- AgAlSe<sub>2</sub> (silver aluminium diselenide) in P4<sub>2</sub>/m: HSE06 hybrid DFT calculated direct gap E<sub>g</sub>,dir 3.719 eV [observed: AgAlSe2 (I-42d): band gap = 2.55 eV]
- CaSnO3 in Cmcm, +2% uniaxial strain along [100]: GW (G0W0@PBEsol) calculated direct gap E<sub>g</sub>,dir 3.988 eV
- ordered ZnS<sub>0.75</sub>Se<sub>0.25</sub> in P-4m2, 16 GPa: HSE06 hybrid DFT calculated direct gap E<sub>g</sub>,dir 3.591 eV
- Sc3SbS3 in Cm: r²SCAN+SOC calculated direct gap E<sub>g</sub>,dir 1.558 eV
- ordered Cd<sub>0.4</sub>Zn<sub>0.6</sub>S<sub>0.4</sub>Se<sub>0.6</sub> in Imm2, -1.5% uniaxial deformation along [010]: DD-PBE0 calculated direct gap E<sub>g</sub>,dir 2.072 eV
- B<sub>5</sub>P<sub>3</sub>AsSb in R3m, sheared by +1.8% between the [1-100] and [0001] axes: PBE0 calculated direct gap E<sub>g</sub>,dir 3.170 eV, E(ε) − E(0) 1.699 meV/atom, shear stress component 2.283 GPa
- Ba<sub>3</sub>CdN<sub>2</sub>O in P4/mmm: HSE06 hybrid DFT calculated direct gap E<sub>g</sub>,dir 1.200 eV, Hill-averaged shear modulus G<sub>H</sub> 30.25 GPa, VRH-averaged elastic modulus E 77.69 GPa, elastic constant C<sub>11</sub> 92.13 GPa, elastic constant C<sub>12</sub> 29.48 GPa, elastic constant C<sub>13</sub> 41.78 GPa
- MgCd3Ge2O8 in R-3m: PBEsol+D3(BJ) calculated direct gap E<sub>g</sub>,dir 0.991 eV